Task: estimate the DFT (PBE) result for AlNi(11$\bar{2}$0) surface (space group R$\bar{3}$m, #166) (5.5 Å thick film).
Answer: vacuum work function 4.29 eV
As measured, AlNi (Pm-3m) has a work function of 4.8 eV (single crystal, (110) face).

Task: estimate the DFT-LDA result for marcasite-type RuSb$_{2}$(010) surface (space group Pnnm, #58) (16.7 Å thick film).
Answer: vacuum work function 4.80 eV

Task: estimate the DFT (PBEsol) result for a two-dimensional structure of ordered Sn$_{1.5}$Ge$_{1.5}$H (F substituted for the outermost H atoms).
Answer: vacuum work function 6.66 eV

Task: estimate the revPBE result for B$_{2}$NP(11$\bar{2}$0) surface (space group R3m, #160) (10.2 Å thick film) (remark: doubtful).
Answer: vacuum work function 4.66 eV

Q: What does rev-vdW-DF2 give for a two-dimensional structure of NbS$_{4}$W (space group Cm, #8) (1L)?
A: The vacuum work function is 6.11 eV.

Task: estimate the r2SCAN meta-GGA result for the (100) surface of WRuO4 (space group Cmmm) (13.6 Å film).
Answer: vacuum work function 5.81 eV

Task: estimate the DFT (PBE) result for beta-SiZr(010) surface (space group Cmcm, #63) (9.9 Å thick film).
Answer: vacuum work function 3.17 eV

Task: estimate the rev-vdW-DF2 result for the (110) surface of GaSnTe2 (space group P4/mmm) (12.2 Å film).
Answer: vacuum work function 4.72 eV

Q: What does r2SCAN meta-GGA give for GeLaNi$_{2}$Si(110) surface (space group I4mm, #107) (8.2 Å thick film)?
A: The vacuum work function is 3.83 eV.

Task: estimate the DFT (PBEsol) result for AlN$_{3}$Nb$_{2}$(100) surface (space group C2/m, #12) (9.3 Å thick film).
Answer: vacuum work function 3.60 eV

Task: estimate the DFT (PBE) result for MoNb$_{2}$W$_{2}$(100) surface (space group C2/m, #12) (19.7 Å thick film).
Answer: vacuum work function 4.19 eV

Task: estimate the r2SCAN meta-GGA result for the (010) surface of Ta2NbCN2 (space group Amm2) (4.6 Å film).
Answer: vacuum work function 4.45 eV

Q: What does DFT (PBE) give for the (001) surface of rock-salt NbC (space group Fm-3m) (6.7 Å film)?
A: The vacuum work function is 3.51 eV.
As measured, NbC (Fm-3m) has a work function of 4.1 eV.

Q: What does DFT (PBEsol) give for the (010) surface of Pt2Mo-type VNi2 (space group Immm) (8.9 Å film)?
A: The vacuum work function is 4.14 eV.

Q: What does BLYP give for the (001) surface of B20 MnSi (space group P213) (6.7 Å film)?
A: The vacuum work function is 3.75 eV.

Q: What does DFT (PBE) give for a thin (110)-oriented layer of AlTi (film thickness ~10 Å, {100}-oriented with respect to the parent cubic axes)?
A: The vacuum work function is 4.04 eV.